triclinic AuTl2I3Br2 (#2)
functional: r²SCAN
volume per atom: 37.7 Å³/atom

B19 PtV, at 5 GPa
functional: PET-OMAD-S (machine-learned potential)
volume per atom: 13.5 Å³/atom
observed: PtV (P4/mmm) at ambient pressure: volume = 14.08 Å³/atom (diffraction)

monoclinic SnO2 (#4)
functional: GGA-PBEsol
volume per atom: 21.7 Å³/atom
observed: SnO2 (P42/mnm): volume = 11.92 Å³/atom (diffraction)

orthorhombic Mo3Ta (#71)
functional: r²SCAN
volume per atom: 16.2 Å³/atom